First-principles data

Compound, Space group, lab value, Method, Remark, E_form [eV per atom]
monoclinic Ni2Cu5, "C2/c, no. 15", -, vdW-DF2, doubtful: it includes the strain energy of another functional's geometry, 0.11
trigonal LiScSe2, "P3m1, no. 156", -, HSE06, -, -1.79
orthorhombic ordered VS0.5Se1.5, "Pmn21, no. 31", -, r2SCAN+rVV10, -, -0.91
Cd4SSeTe2, I-42m, -, PBEsol, -, -0.47
tetragonal YCo2Al2, "I4/mmm, no. 139", -, PBEsol, -, -0.43
PtTi, P213, -, rVV10, doubtful: it includes the strain energy of another functional's geometry, -0.74
orthorhombic TbCuC2, "Amm2, no. 38", -, r²SCAN, -, -0.18
β-mercury sulfide, -, "formation enthalpy -53.6 kJ/mol (metacinnabar, 298 K)", rev-vdW-DF2, -, -0.18
rhombohedral Ga2SeTe2, "R3m, no. 160", -, LDA, doubtful: it includes the strain energy of another functional's geometry, -0.26
rhombohedral ScInSe2, "R-3m, no. 166", -, HSE06, -, -1.35
monoclinic YScTl2S4, "P2/m, no. 10", -, r²SCAN, -, -1.66
trigonal TaMo2Si2C5, "P3m1, no. 156", -, HSE06, doubtful: it includes the strain energy of another functional's geometry, 0.18
tetragonal Ti2Ag, "I4/mmm, no. 139", "formation enthalpy -6.901 kJ/mol (powder, direct synthesis calorimetry)", vdW-DF3-opt1, -, -0.08
cubic CoCu, "Pm-3m, no. 221", -, r²SCAN, doubtful: it includes the strain energy of another functional's geometry, 0.31
Ti9Cd3CN2, P-3m1, -, MACE-MPA-0 (machine-learned potential), -, -0.67
rhombohedral Ta2VFe3, "R-3m, no. 166", -, PBEsol, -, -0.28